| compound | space group | observed | method | remark | result |
|---|---|---|---|---|---|
| BaSn(BO3)2 | R-3 | - | r2SCAN+rVV10 | - | calculated band gap 4.62 eV |
| RbCaCl3 | R-3c | - | G0W0 from r2SCAN | - | least direct gap by G0W0 from r2SCAN 8.61 eV; excess of the least direct gap over the band gap by G0W0 from r2SCAN 0.02 eV |
| Be2NF | R-3m, #166 | - | r2SCAN | - | energy of formation -2.03 eV per atom |
| KCuTiS3 | Cmcm, #63 | - | r2SCAN | - | net moment 0.00 μB per atom |
| FeOCl·2H2O | C2/c, #15 | - | r2SCAN+rVV10 | - | density 2.11 g/cm³; cohesive energy 3.82 eV/atom |
| CuMn2Sb2O6(OH)4 | P21/c, #14 | - | PBE0 | - | net moment 0.00 μB per atom |
| KCu6As3 | Cm, #8 | - | PBEsol | - | volume 18.4 Å³ per atom |
| KNdSiS4 | P21, #4 | - | HSE06 | 4f levels left out | calculated least direct gap 3.71 eV |
| FePdF5 | Pnna, #52 | - | HSE06 | - | calculated band gap 3.92 eV |
| manganese(II) fluoride (MnF2) | P-3m1, #164 | - | r2SCAN+U | - | net moment 0.83 μB per atom |
| K5Ni2Sn6As6 | P3m1 | - | r2SCAN | - | density 4.66 g/cm³; cohesive energy 3.06 eV/atom; states at Fermi level 0.177 per eV per atom |
| B2 sodium fluoride | - | NaF (Fm-3m): cohesive energy = 3.97 eV per atom (with the zero-point energy taken out); NaF (villiaumite, Fm-3m): density = 2.78 g/cm³ | r2SCAN+rVV10 | - | density 3.25 g/cm³; energy above competing phases 135 meV/atom; cohesive energy 3.86 eV/atom |
| Na2Ba2SnO5 | P4/mmm | - | r2SCAN | - | volume 16.1 Å³ per atom |
| manganese(III) fluoride (MnF3) | C2/c, #15 | volume = 12.55 Å³/atom (diffraction) | r2SCAN+rVV10 | - | volume 12.1 Å³ per atom |
| CsSi2BO6 | Pm, #6 | - | HSE06 | - | calculated least direct gap 6.34 eV |
| BaFeBO4 | P63, #173 | - | r2SCAN+U+rVV10 | - | volume 13.2 Å³ per atom |